compound; symmetry; system; theory; result; measured
rhombohedral zinc silicon nitride (ZnSiN₂); R3m, No. 160; under +4.5% shear between [11̄00] and [0001]; DD-r²SCANH; theoretical min. direct gap 2.365 eV; -
rhombohedral AgCNS; R3m, No. 160; uniaxial strain ∥ [11̄00]: +1.5%; HSE06; theoretical min. direct gap 3.778 eV; -
KLi2F3; I4/mmm; -; DD-r²SCANH; theoretical min. direct gap 13.58 eV; -
tetragonal hafnium oxide; -; pressurized to 5 GPa; PBEsol; theoretical min. direct gap 4.684 eV; HfO2 (monoclinic, P21/c) at ambient pressure: smallest direct gap 5.61 eV (powder, 300 K, diffuse reflectance)
trigonal CsKNaSb; P3̄m1, No. 164; -; HSE06; theoretical min. direct gap 0.964 eV; -
orthorhombic Br₃CaIn; Cmcm, No. 63; -; evGW0@PBEsol; theoretical min. direct gap 4.948 eV; -
tetragonal Ba₂BiK₂Sb; P4̄m2, No. 115; -; r²SCAN; theoretical min. direct gap 1.320 eV; -
rhombohedral GaIn₃N₅Y; R3m, No. 160; keeping the ScIn₃GaN₅ lattice; r²SCAN; theoretical min. direct gap 0.785 eV; -
tetragonal Cs₂GeMgTe₄; I4̄2m, No. 121; -; LDA; theoretical min. direct gap 1.100 eV; -
HfPtSi; F-43m; at 5 GPa; HSE06; theoretical min. direct gap 2.762 eV; -
β-molybdenum disilicide; P6₂22, No. 180; -; HSE06; theoretical min. direct gap 1.117 eV; -
tetragonal Co₂Si₃W; P4̄m2, No. 115; -; HISS+SOC; "theoretical min. direct gap 1.103 eV; harmonic mean of the directional hole effective masses 0.362 m_e"; -